Calculated properties

Crystal; Space group; Case; Functional; Remark; Calculated band gap [eV]; measured
C2H2O4; P21/c; at 2 GPa; GW (G0W0 from HSE06); -; 7.13; -
CaYAu2Li2; Cm; -; HISS; -; 0.00; -
HfCu; P4/nmm; -; r²SCAN+rVV10; -; 0.00; -
Ti2AgCuAl2; P-6m2; -; r2SCAN meta-GGA; -; 0.00; -
AuGa5Te8; P-42m; -; HSE06 hybrid DFT; -; 0.89; -
ZrSnSSe3; P3m1; at 2 GPa; RS-DDH; -; 0.97; -
spinel Ge3N4; -; uniaxially strained by +2% along [001], zero transverse strain; GW (G0W0 from HSE06); -; 3.43; -
P4SeTe5; C2/m; -; HSE06 hybrid DFT; -; 0.00; -
ZnGa2SnAs4; I-42m; -; r²SCAN0; -; 1.77; -
PbMg3SSe3; Pmm2; -; HSE06 hybrid DFT; -; 1.69; -
Zr3PdAu5Al3; Imm2; -; HSE06 hybrid DFT; -; 0.00; -
Pt2AuCu3; P4/mmm; -; HSE06 hybrid DFT; -; 0.00; -
SrCd2O3; P-3m1; -; SCAN; -; 1.32; -
KNa2LaI6; R3; -; DD-RSH-CAM; -; 5.85; -
wurtzite GaP; -; uniaxial strain ε = +1.6% along [11-20]; DFT (PBEsol); -; 1.13; GaP (P63mc): band gap = 2.19 eV (nanostructure, film, 10 K, photoluminescence excitation)
B5N3PAs; Imm2; at 8 GPa; DFT (PBEsol); doubtful: the gap is so narrow that the bands may be crossed or inverted; 0.09; -
Zn6SSe2Te3; Pm; -; HSE06 hybrid DFT; -; 1.93; -
SrCaNBr; P63mc; in the SrCaNI lattice; r2SCAN meta-GGA; -; 2.34; -
SnGeSi6; R3m; -; HSE06 hybrid DFT; -; 0.76; -
Hf2CN4; P-3m1; +2% uniaxial strain along [0001]; DFT-LDA; -; 2.44; -
TiVGe2Si2; C2; on the lattice of TiNbGe2Si2; DFT (PBEsol); -; 0.00; -
Au2Ag5; C2/m; -; DFT (PBEsol); -; 0.00; -
MgZnRh2N2; P4/mmm; -; HSE06 hybrid DFT; -; 0.00; -
Mg2Ge; P-62m; -; HSEsol; -; 0.00; Mg2Ge (antifluorite, Fm-3m): band gap = 0.54 eV (298 K)